Calculated properties

compound & symmetry & system & method & remark & result & measured \\
\hline
ZnHg$_{4}$Te$_{5}$ & No. 119 & +2.25% (110) biaxial strain & AM05 & - & E(ε) − E(0) 4.305 meV atom⁻¹; ⟨σ$_{∥}$⟩ (tension positive) 0.878 GPa & - \\
GaInPSb & No. 156 & pressurized to 1.5 GPa & PET-OMAD-S+D3(BJ) (machine-learned potential) & - & V/N 25.4 Å3/atom & - \\
TaScCl$_{8}$ & No. 3 & - & PBE+D3(BJ) & doubtful & hole effective mass (harmonic mean over directions) 2.171 m₀ & - \\
HfSe$_{2}$ & - & 2D form & DFT (PBEsol) & - & hole effective mass (harmonic mean over directions) 0.165 m₀ & - \\
TaN & No. 189 & +1.5% (10-10) biaxial strain & DFT (r2SCAN) & - & V/N 11.6 Å3/atom & unstrained TaN (P-62m): volume 11.34 Å³/atom (diffraction) \\
CoPdTi$_{2}$Si$_{4}$ & No. 6 & pressurized to 3 GPa & PET-OMAD-S (machine-learned potential) & - & V/N 13.4 Å3/atom & - \\
Ni2LaSrS6 & Fm-3m & - & PET-OMat-S (machine-learned potential) & - & V/N 19.0 Å3/atom & - \\
FeTaGe & No. 189 & - & DFT (r2SCAN) & - & DOS near E$_{F}$ (about ±0.2 eV) 0.655 states/eV per atom; spin polarization around the Fermi energy -17.64 %; highest spin moment of any atom 2.051 Bohr magnetons & - \\
NiPt$_{2}$IrSi$_{4}$ & No. 6 & - & DFT (r2SCAN) & - & ρ 11.09 g/cm^3; mean nearest-neighbour (NN) spacing 2.368 angstrom; lattice parameter a 5.408 angstrom; b lattice parameter 3.514 angstrom; unit-cell parameter c 5.938 angstrom; lattice angle β of the conventional cell 90.45 ° & - \\
InBN2 & P3m1 & at 6 GPa & revPBE & - & calculated lowest direct bandgap 0.876 eV & - \\
Bi$_{3}$Se$_{4}$ & No. 166 & +0.8% [1-100] uniaxial strain & PBE+D3(BJ) & - & DOS near E$_{F}$ (about ±0.2 eV) 0.394 states/eV per atom; uniaxial stress σ (positive in tension) -0.092 GPa & - \\
InGaP2 & P-4m2 & - & SevenNet-l3i5 (machine-learned potential) & - & V/N 23.6 Å3/atom & - \\
nickeline (NiAs) & P63/mmc & +1% biaxial strain in the (10-10) plane & DFT (PBEsol) & - & calculated electronic band gap 0.00 eV & unstrained NiAs (niccolite, P63/mmc): band gap 0 eV (metallic, no gap) \\
YSc$_{4}$N$_{5}$ & No. 139 & - & PET-OMAD-S (machine-learned potential) & - & C44 149.8 GPa; Poisson's ratio (Hill) 0.185; polycrystalline longitudinal sound velocity 9.108 km/s; polycrystalline transverse sound velocity 5.663 km/s; θ$_{D}$^el 815.5 K & - \\
Zn$_{5}$S$_{3}$Se$_{2}$ & No. 8 & - & DFT (PBE) & - & calculated electronic band gap 1.54 eV & - \\
Ba2ZrTiS6 & P-3m1 & -3.6% biaxial strain in the (11-20) plane & DFT (PBEsol) & - & V/N 22.2 Å3/atom & - \\
HgPbSeTe & No. 160 & - & DFT (PBE) & - & V/N 30.3 Å3/atom & - \\
MoTiN$_{2}$ & No. 174 & under biaxial strain of +1.6% in the (0001) plane, other dimensions fixed & DFT (PBEsol) & - & calculated electronic band gap 0.00 eV & - \\
GaAlIn4As6 & C222 & - & DFT (PBE) & - & heat of formation -0.29 eV per atom & - \\
PbSb2O6-type SrSb2O6 & P-31m & - & DFT (PBE) & - & calculated electronic band gap 3.03 eV & band gap 5.0 eV (powder, optical) \\
Cd$_{4}$S$_{3}$Se & No. 8 & - & PET-OMAD-S (machine-learned potential) & - & V/N 25.6 Å3/atom & - \\
Ti$_{2}$SrBaO$_{6}$ & No. 38 & -1.5% [001] uniaxial strain & DFT-LDA & doubtful & hole effective mass (harmonic mean over directions) 1.173 m₀ & - \\
SnPb$_{2}$SeTe$_{2}$ & No. 8 & -0.75% (100) biaxial strain & MACE-MPA-0 (machine-learned potential) & - & E(ε) − E(0) 0.561 meV atom⁻¹; ⟨σ$_{∥}$⟩ (tension positive) -0.360 GPa & - \\
CuAu-ordered AlGaAs$_{2}$ & - & - & DFT (PBEsol) & - & ρ 4.486 g/cm^3; mean nearest-neighbour (NN) spacing 2.456 angstrom; lattice parameter a 4.017 angstrom; unit-cell parameter c 5.657 angstrom; average nearest-neighbor distance at the 4-coordinate As site 2.456 angstrom & - \\
VWS2Se2 & No. 156 & using the TaWS2Se2 cell parameters & PBE+D3(BJ) & - & mean nearest-neighbour (NN) spacing 2.438 angstrom; average nearest-neighbor distance at the 6-coordinate V site 2.434 angstrom & - \\
AlYO$_{3}$ & No. 155 & -3% [0001] uniaxial strain, lateral dimensions fixed & DFT (PBEsol) & without LO-TO splitting & maximum zone-center phonon frequency (no LO-TO splitting) 721 cm^-1 & - \\
Al$_{2}$Cd$_{3}$SiO$_{8}$ & No. 8 & - & DFT-LDA & - & calculated electronic band gap 1.07 eV & - \\
ZnHgSSe & No. 160 & - & DFT (PBEsol) & - & C33 107.9 GPa; C44 18.74 GPa; Poisson's ratio (Hill) 0.348; polycrystalline longitudinal sound velocity 3.708 km/s; polycrystalline transverse sound velocity 1.791 km/s; θ$_{D}$^el 208.5 K & - \\
WTaS$_{4}$ & - & 2D form, under an in-plane biaxial strain of +4.5% & DFT (r2SCAN) & - & vacuum work function 6.10 eV & - \\
Mg2Cd3O5 & Imm2 & - & DFT (r2SCAN) & - & V/N 14.3 Å3/atom & - \\
Ag5MnAsO6 & P-31c & - & DFT (r2SCAN) & - & highest spin moment of any atom 4.440 Bohr magnetons & - \\
MnTiSr$_{2}$O$_{6}$ & No. 123 & under biaxial strain of +1.6% in the (001) plane, other dimensions fixed & DFT (PBE) & not the ground state & highest spin moment of any atom 2.681 Bohr magnetons; E(ε) − E(0) 6.491 meV atom⁻¹; ⟨σ$_{∥}$⟩ (tension positive) 5.672 GPa & - \\